Formula, Symmetry, System, Functional, Calculated band gap [eV], experimental value
cubic GaPtZrLi, #216, -, DFT (r2SCAN), 1.6, -
W3Mo2Cl15, C2/m, -, r2SCAN+U+rVV10, 2.2, -
trigonal GeICl, #156, -, hybrid DFT (HSE06), 3.1, -
alpha-germanium monosulfide, -, start: r²SCAN, GW (G₀W₀@r2SCAN), 1.1, band gap = 1.8 eV (orthorhombic)
monoclinic SnLaLiP₂, #11, -, DFT (r2SCAN), 0.0, -
tetragonal double perovskite GaSr₂SbO₆, -, -, DFT-PBE, 1.4, "band gap = 3.83 eV (B-site ordered tetragonal double perovskite, powder, 300 K, diffuse reflectance)"
cubic Nb₃Sb₂Te₅, #217, -, hybrid DFT (HSE06), 1.2, -
tetragonal BeY₂Ca₂N₄, #129, -, hybrid DFT (HSE06), 1.4, -
monoclinic ordered Sr₀.₅Ca₀.₅Br₂, #13, -, hybrid DFT (HSE06), 5.8, -
orthorhombic SnSrBa, #62, -, hybrid DFT (HSE06), 0.5, -
Os3As2P4, Pnnm, -, hybrid DFT (HSE06), 1.3, -
orthorhombic copper monotelluride (CuTe), #63, -, DFT (r2SCAN), 0.0, -
Li2CdAl2Te5, Cm, -, HSEsol, 2.0, -
orthorhombic FeMnRbF₆, #47, -, r2SCAN+rVV10, 0.4, -
LiTlO, R-3m, -, hybrid DFT (HSE06), 1.9, -
Mg(O2)2, I4/mmm, -, r2SCAN+rVV10, 0.0, -